Mo2PrSi2C (No. 123), (001) in-plane biaxial strain of -0.75% by r²SCAN => volume 16 Å³ per atom [measured: unstrained Mo2PrSi2C (P4/mmm): volume 16.01 Å³/atom (295 K, diffraction)]
Co2PtPd (P4/nmm) by r²SCAN => volume 13 Å³ per atom